* Mo4S7Se (space group P3m1, no. 156): GFN1-xTB (tight binding) (remark: doubtful: it relaxed to a cell whose proportions differ from the given one's by over 8%) incompressibility 52 GPa
* AlIn2As2Sb (space group Imm2, no. 44): DFT-PBEsol incompressibility 53 GPa
* Sn2PbZn3As5P (space group I2_12_12_1, no. 24): PET-MAD-S 1.6 (machine-learned potential) incompressibility 58 GPa
* Si3Ge (space group P-4m2, no. 115): GFN1-xTB (tight binding) incompressibility 81 GPa
* Sn3SiGe8 (space group P31m, no. 157): GFN1-xTB (tight binding) incompressibility 66 GPa
* Tl3AsSeS2 (space group Cm, no. 8): DFT-PBE incompressibility 12 GPa
* HfZrSi2SeS (space group Imm2): DFT-PBEsol incompressibility 121 GPa
* L12 Ag3Au (space group Pm-3m): EAM (force field) incompressibility 113 GPa
* SnGeSi2O8 (space group C2, no. 5): SevenNet-0 (machine-learned potential) incompressibility 18 GPa
* In2SeS (space group Pmn2_1, no. 31): MACE-MPA-0+D3(BJ) (machine-learned potential) incompressibility 41 GPa
* GaAlIn4P4As2 (space group C222, no. 21): DFT (LDA) incompressibility 72 GPa
* WMoO4 (space group Cmmm): PET-OMAD-S (machine-learned potential) incompressibility 277 GPa
* Cu4Br3Cl (space group P-43m, no. 215): DFT (LDA) incompressibility 64 GPa
* Ge7C (space group P-43m): GFN1-xTB (tight binding) incompressibility 84 GPa
* Sc2InAl2N5 (space group C2/m): PET-OMAD-S (machine-learned potential) incompressibility 204 GPa
* Si3Ge5 (space group P-43m): DFT-PBEsol incompressibility 78 GPa
* A7 P: rev-vdW-DF2 (remark: doubtful: differences from other cells or methods may come from unequal k-meshes, smearings or other settings) incompressibility 65 GPa [experiment: bulk modulus = 46 GPa (rhombohedral, powder, high-pressure phase, extrapolated to zero pressure, diamond anvil XRD)]
* ZnCd7S4Se3Te (space group Pm): Stillinger-Weber (force field) incompressibility 58 GPa
* InAs: DFT-PBE incompressibility 49 GPa [experiment: bulk modulus = 57.9 GPa (from measured elastic constants)]
* MnHgO3 (space group Pm-3m, no. 221): DFT-PBE incompressibility 177 GPa
* Cd2TeSe (space group P-4m2, no. 115): MACE-MPA-0 (machine-learned potential) incompressibility 36 GPa
* HfZrBr7Cl (space group P1): PET-MAD-S 1.6+D3(BJ) (machine-learned potential) incompressibility 12 GPa
* Zn4CdMg3O8 (space group P3m1, no. 156): MACE-MPA-0 (machine-learned potential) incompressibility 114 GPa
* Hg3MgS3O (space group P3m1, no. 156): DFT-PBEsol incompressibility 64 GPa